When a (010) slab of Al₂Ga₃InSb₆ (Cm, no. 8) (film thickness 6.6 Å) is calculated with LAK, the conduction band minimum below the vacuum level is 4.5 eV. When a sheet of BiSbSnTe₄ (R3m, no. 160) (1 layer thick) is calculated with rev-vdW-DF2, the formation energy is -0.2 eV/atom. We ran PBE on a (110) slab of bcc molybdenum (film thickness 20.1 Å) and found that its electron work function is 4.5 eV. In the lab, it shows a work function of 4.95 eV ((110) face). When the (110) surface of vacancy-ordered double perovskite Cs2PbCl6 (Fm-3m) (7.7 Å film) is calculated with HSE06@PBE, the calculated minimum direct energy gap is 2.787 eV. We ran RPBE on a (010) slab of B27 titanium monosilicide (film thickness 7.2 Å) (remark: doubtful: it includes the strain energy of another functional's geometry) and found that its surface energy per unit area is 1.7 J/m^2. We ran r2SCAN on a (110) slab of CdO₂Zn (P4/mmm, no. 123) (film thickness 4.6 Å) and found that its surface energy per unit area is 0.6 J/m^2. We ran PBE+D3(BJ) on a sheet of Sc2SeTe2 (R-3m) (1 layer) and found that its formation energy is -1.3 eV/atom. We ran PBEsol+D3(BJ) on lithium indium diselenide (Pna2₁, no. 33) (remark: doubtful: it includes the strain energy of another functional's geometry) and found that its formation energy is -0.8 eV/atom.